First-principles data

formula & symmetry & case & method & remark & calculated band gap [eV] & observed \\
\hline
orthorhombic lanthanum indate & - & -2.25% axial strain along [100] at fixed cross-section & HSE06 & - & 4.5 & - \\
Mg₂V₂O₇ (magnesium pyrovanadate) & C2/m & biaxially strained by -1.5% in the (100) plane, cell otherwise fixed & revM11 & - & 9.7 & - \\
YVOSe₂ & C2/m & at 2.5 GPa & PBEsol & - & 0.0 & - \\
CaRh₃Ga₂ & P6/mmm & same cell size and shape as LaRh₃Ga₂ & HISS+SOC & - & 0.0 & - \\
Fr₂TlGaCl₆ & Fm3̄m & - & r2SCAN & - & 2.9 & - \\
MgScIrNi & F-43m & - & HISS & - & 0.0 & - \\
BaMgZnAl & F4̄3m & at 1.5 GPa & r2SCAN & - & 0.0 & - \\
gamma-magnesium orthogermanate & - & biaxially strained by -2% in the (001) plane & PBEsol & - & 3.4 & Mg2GeO4 (spinel, Fd-3m): optical gap 5.1 eV (film, spectroscopic ellipsometry) \\
Ca₂CdO₃ & P3̄m1 & same cell size and shape as Sr₂CdO₃ & LDA & - & 1.7 & - \\
cubic vanadium carbide & - & applied [110]–[001] shear of +3.38% & TASK & - & 0.0 & unstrained VC (NaCl type, Fm-3m): band gap 0 eV (a metal, no gap) \\
Sn₂Pb₃S₂Te₃ & Cm & - & HSE06 & - & 0.5 & - \\
LiPdP & F4̄3m & - & r2SCAN & - & 0.0 & - \\
CaLaAuCu & Amm2 & same cell size and shape as CaLaPdCu & r2SCAN & - & 0.0 & - \\
CsLiMnTe₂ & I4̄m2 & biaxially strained by +1.6% in the (001) plane & HSE06 & not the ground state & 2.3 & - \\
TaNiGa & F4̄3m & biaxially strained by +2% in the (001) plane & MS-PBEl & - & 0.2 & - \\
TaZrSi₄ & Cm & - & PBEsol & - & 0.0 & - \\
ordered InP₀.₂As₀.₆Sb₀.₂ & R3m & - & r2SCAN0 & - & 0.6 & - \\
AlN (aluminum nitride) & P4₂/mnm & at 3 GPa & DD-RSH-CAM & - & 6.2 & AlN (wurtzite, P63mc) at ambient pressure: band gap 6.2 eV (298 K) \\
MgGaAlSeSTe₂ & P1 & biaxially strained by +1.5% in the (010) plane & HISS & - & 3.0 & - \\
BaBi₂S₄ & R3̄m & same cell size and shape as SrBi₂S₄ & HSE06 & - & 1.6 & - \\
ordered In₀.₅Al₀.₅P₀.₂₅As₀.₇₅ & P3m1 & biaxially strained by +2.4% in the (101̄0) plane, cell otherwise fixed & HSE06 & - & 1.1 & - \\
CaYAu₂Ge₂ & P3̄m1 & - & PBEsol & - & 0.0 & - \\
ordered Zn₀.₇₅Cd₀.₂₅Te & Amm2 & - & r2SCAN & - & 1.6 & - \\
ZrAgInAl & Pmmm & - & HSE12s & - & 0.0 & - \\
LiBGeO₄ & I4̄ & - & HSE06 & - & 6.9 & - \\
ordered In₀.₈Ga₀.₂P₀.₄Sb₀.₆ & R3m & biaxially strained by -1% in the (0001) plane & PBEsol & - & 0.0 & - \\
BaCu2GeS4 & P3121 & +1.6% biaxial strain in the (0001) plane & HSE06 & - & 2.3 & unstrained BaCu2GeS4 (P3121): band gap 2.47 eV (powder) \\
Pb2MgSnTe4 & R3m & -2% biaxial strain in the (11-20) plane & HSE06 & - & 0.5 & - \\
MoAl & P6₃/mmc & same cell size and shape as TaAl & r2SCAN & - & 0.0 & - \\
ordered SrCd₂Al₀.₅In₀.₅Si & C2 & at 1.5 GPa & HISS & - & 0.0 & - \\
L12 titanium trialuminide & - & uniaxial strain ε = +0.5% along [110] & HSE12s & - & 0.0 & unstrained TiAl3 (phase not stated): band gap 0 eV (metallic, no gap) \\
AuO₂F₆ & P1̄ & at 4 GPa & SCAN+rVV10 & - & 0.8 & - \\